Computed values

r2SCAN+D3(BJ)-ATM gives WAl [I41/amd] (remark: doubtful) a density of states N(E) averaged over approximately E_F ± 0.4 eV of 0.276 states/eV per atom and a total-energy difference E − E_P4/nmm of 48.74 meV atom⁻¹.

As measured, MnN (theta-MnN, tetragonally distorted NaCl type, I4/mmm) has an ordered moment of 3.3 μB (for Mn, 300 K, neutron powder diffraction). r²SCAN gives MnN [I4/mmm] a density of states N(E) averaged over approximately E_F ± 0.4 eV of 0.301 states/eV per atom and a largest atomic spin magnetic moment of 3.445 Bohr magnetons.

AM05 gives Cu2PbSTeSe [P21] a density of states N(E) averaged over approximately E_F ± 0.4 eV of 0.684 states/eV per atom.

rVV10 gives VZr2Se6 [P-31m] a density of states N(E) averaged over approximately E_F ± 0.4 eV of 0.487 states/eV per atom, a spin polarisation of the electronic states near the Fermi level of 70.28 %, a Hill shear modulus of 20.43 GPa, a Young's modulus E in the Hill approximation of 51.95 GPa, a C11 of 96.99 GPa and a C12 of 25.72 GPa.

rVV10 predicts that hexagonal TiB2 has a density of states N(E) averaged over approximately E_F ± 0.4 eV of 0.147 states/eV per atom.

r2SCAN-L gives CuAgP [F-43m] a density of states N(E) averaged over approximately E_F ± 0.4 eV of 0.453 states/eV per atom and an E_mix (ref. Cu2P and Ag2P, both Fm-3m) of 96.92 meV atom⁻¹.

HSE gives Nb10PbSi [C2/m] a density of states N(E) averaged over approximately E_F ± 0.4 eV of 0.600 states/eV per atom.

r2SCAN+SOC gives SnPbSi4C2Ge4 [Cm] a density of states N(E) averaged over approximately E_F ± 0.4 eV of 0.049 states/eV per atom.

r2SCAN+SOC gives ordered Hf0.5Zr1.5NbN3 [P-6m2] a density of states N(E) averaged over approximately E_F ± 0.4 eV of 0.340 states/eV per atom.

rev-vdW-DF2 gives Hf5Sc3In [Fmm2] a density of states N(E) averaged over approximately E_F ± 0.4 eV of 1.244 states/eV per atom.

DFT-LDA predicts that CrHfAs2 [P-3m1] has a density of states N(E) averaged over approximately E_F ± 0.4 eV of 0.573 states/eV per atom and a largest atomic spin magnetic moment of 2.301 Bohr magnetons.

GGA-PBEsol gives ordered CaZn2Si1.5Ge0.5 [Amm2] (remark: doubtful: it relaxed to a cell whose proportions differ from the given one's by over 8%) a density of states N(E) averaged over approximately E_F ± 0.4 eV of 0.250 states/eV per atom, a largest normal-mode wavenumber at the simulation cell's Brillouin-zone center of 443.5 cm⁻¹ and an E_mix (ref. CaZn2Si2 and CaZn2Ge2, both I4/mmm) of 1.726 meV atom⁻¹.

GGA-PBEsol predicts that Ti2NbWAl2 [I4mm] has a density of states N(E) averaged over approximately E_F ± 0.4 eV of 0.756 states/eV per atom, a largest normal-mode wavenumber at the simulation cell's Brillouin-zone center of 340.6 cm⁻¹ and an E_mix (ref. Ti3WAl2 and Nb3WAl2, both P4/mmm) of 0.412 meV atom⁻¹.

HSE predicts that NaLi2Se8S [Imm2] has a density of states N(E) averaged over approximately E_F ± 0.4 eV of 0.236 states/eV per atom.

GGA-PBEsol predicts that ordered Fe3Al0.5Ga0.5Si2 [I4/mmm] (under uniaxial strain of +3% in the [001] direction) has a density of states N(E) averaged over approximately E_F ± 0.4 eV of 0.662 states/eV per atom, an energy difference ΔE with respect to the unstrained lattice of 8.139 meV atom⁻¹ and a σ (uniaxial, tension positive) of 8.167 GPa.

GGA-PBEsol gives ordered La3AsSe1.5S0.5 [C2] (at the lattice parameters of La6P2Se3S) a density of states N(E) averaged over approximately E_F ± 0.4 eV of 0.468 states/eV per atom.

mBEEF predicts that Pt2NiPdSi2 [P-4m2] has a density of states N(E) averaged over approximately E_F ± 0.4 eV of 0.186 states/eV per atom.

GGA-PBEsol gives Pt9MgAl2 [P-3m1] (at the lattice parameters of Pt9Al2Ga) a density of states N(E) averaged over approximately E_F ± 0.4 eV of 0.625 states/eV per atom.

r²SCAN predicts that Ga6Sb5N [P31m] has a density of states N(E) averaged over approximately E_F ± 0.4 eV of 0.061 states/eV per atom and an E_mix (ref. GaN and GaSb, both P63mc) of 137.6 meV atom⁻¹.

GGA-PBEsol gives Y5ScN4 [C2/m] a density of states N(E) averaged over approximately E_F ± 0.4 eV of 0.444 states/eV per atom, a Hill shear modulus of 55.11 GPa, a Young's modulus E in the Hill approximation of 140.8 GPa, a largest normal-mode wavenumber at the simulation cell's Brillouin-zone center of 510.6 cm⁻¹, an E_mix (ref. Sc3N2 and Y3N2, both P-3m1) of 39.65 meV atom⁻¹ and a Hill-averaged Poisson ratio of 0.277.

r²SCAN gives ordered LaIn0.5Ga1.5Al2 [Amm2] a density of states N(E) averaged over approximately E_F ± 0.4 eV of 0.435 states/eV per atom, a largest normal-mode wavenumber at the simulation cell's Brillouin-zone center of 286.5 cm⁻¹ and an E_mix (ref. LaGa2Al2 and LaIn2Al2, both I4/mmm) of 6.015 meV atom⁻¹.

r²SCAN predicts that GeSe2 [Pbcn] has a density of states N(E) averaged over approximately E_F ± 0.4 eV of 0.113 states/eV per atom and a largest normal-mode wavenumber at the simulation cell's Brillouin-zone center of 245.0 cm⁻¹.

vdW-DF-C09 gives Ta4CoSi [I422] a density of states N(E) averaged over approximately E_F ± 0.4 eV of 0.839 states/eV per atom.

WC predicts that Ti6Cd2Cu [Fmmm] has a density of states N(E) averaged over approximately E_F ± 0.4 eV of 0.868 states/eV per atom.